Simulation summary

Cd3SeTe2 [Imm2], +0.75% biaxial strain in the (010) plane
functional: WC
theoretical direct band gap: 0.552 eV

InGaPAs [P3m1], -2% uniaxial strain along [0001]
functional: HSE06@PBE
theoretical direct band gap: 0.870 eV

tetragonal HfGeO4 [P-4m2]
functional: PBEsol
theoretical direct band gap: 1.151 eV

SnSiO4 [Cmmm], +6.75% shear strain between [001] and [010]
functional: r2SCAN
theoretical direct band gap: 2.970 eV

beta-VLi3O4, (001)-plane biaxial strain: -0.75%
functional: r²SCANh
theoretical direct band gap: 5.406 eV
lab value: unstrained VLi3O4 (Pmn21): optical gap = 3.87 eV (single crystal, UV-visible transmission edge)

tetragonal ZrHfSi2O8 [I-4m2]
functional: MS2
theoretical direct band gap: 5.552 eV

W3MoO12 [P4mm]
functional: vdW-DF-C09
remark: doubtful: the gap is so narrow that the bands may be crossed or inverted
theoretical direct band gap: 0.045 eV

orthorhombic SnO2 [C222_1]
functional: PBE0@PBE
theoretical direct band gap: 4.668 eV
lab value: SnO2 (rutile, P42/mnm): band gap = 3.7 eV (0 K)